Calculated properties

With PET-OMat-S (machine-learned potential), we obtain for hexagonal close-packed Al a volume of 16.5 Å³ per atom. Experimentally, Al (Fm-3m) has a volume of 16.60 Å³/atom (diffraction).

With DFT-PBEsol, we obtain for tetragonal InSe in I4/mcm, no. 140 (using the InTe cell parameters) a mean distance to the nearest neighbour of 2.869 Å and a mean distance from the Se site to its 2 nearest neighbours of 2.648 Å.

Calculations on cubic MnPtAs in F-43m, no. 216 with DFT-PBE (remark: without LO-TO splitting) yield a highest zone-center phonon of 194 cm⁻¹.

Calculations on tetragonal LuBiAl2O6 in P4/mmm, no. 123 (using the LaBiAl2O6 cell parameters) with DFT-PBEsol (remark: doubtful) yield a hole mass (harmonic mean over directions) of 1.111 m_e.

Calculations on trigonal MnFe5 in P-3m1, no. 164 (+0.75% equibiaxial strain in (0001)) with DFT (LDA) yield a density of states within about 0.2 eV of the Fermi level of 1.248 states/eV per atom, a spin polarisation near the Fermi level of 47.73 % and a largest spin moment on one atom of 2.050 μB.

With DFT (LDA), we obtain for palladinite (PdO) a volume of 12.0 Å³ per atom. In experiments on PdO (P42/mmc), the volume is 12.23 Å³/atom (diffraction).

Calculations on cubic K2O in Fm-3m, no. 225 with PET-MAD-S 1.6 (machine-learned potential) yield a volume of 21.5 Å³ per atom. In the lab, K2O (Fm-3m) shows a volume of 22.22 Å³/atom (diffraction).

With HSE06@PBE, we obtain for InS in R3m (on the lattice of InSe) a calculated smallest direct gap of 0.877 eV. When unstrained InS (orthorhombic, Pnnm) is measured, the smallest direct gap is 2.58 eV (single crystal, 10 K, optical absorption).

With HSE06@PBE, we obtain for tetragonal ordered Ba0.5Ca0.5HfO3 in P4/mmm, no. 123 a calculated smallest direct gap of 5.509 eV.

With WC, we obtain for monoclinic ordered Ta0.5Nb0.5NiAl2 in Cm, no. 8 a calculated band gap of 0.00 eV.

Calculations on trigonal In4ScAlN6 in P3m1, no. 156 with PET-MAD-S 1.6 (machine-learned potential) yield a lowest optical phonon at the zone centre (negative if imaginary) of 49.97 cm⁻¹.

Calculations on monoclinic Cd2Si2P3I3 in Cm, no. 8 (4 GPa) with DFT (LDA) yield a density of states within about 0.2 eV of the Fermi level of 0.351 states/eV per atom.

Calculations on rhombohedral Bi2AlFeO6 in R3, no. 146 with DFT-PBE yield a largest spin moment on one atom of 3.957 μB.

With DFT-PBEsol, we obtain for tetragonal ordered Sr0.5Ba0.5TiO3 in P4/mmm, no. 123 (+1% equibiaxial strain in (001)) a volume of 12.3 Å³ per atom.

Calculations on cubic ordered BaZr0.5Ti0.5O3 in Fm-3m, no. 225 with DFT-PBE yield an energy relative to the P4mm structure of 3.51 meV/atom.

Calculations on orthorhombic RuPtNi6 in Pmm2, no. 25 with PET-OMat-S (machine-learned potential) yield a bulk modulus of 198 GPa.